KW2O5(AsO4) (P212121): calculated and measured properties

Density
- calculated, r²SCAN: 5.37 g/cm³
- expt.: 5.457 g/cm³ (orthorhombic, calculated from X-ray cell)

Volume
- calculated, r²SCAN: 14.87 Å³/atom
- expt.: 14.65 Å³/atom (293 K, diffraction)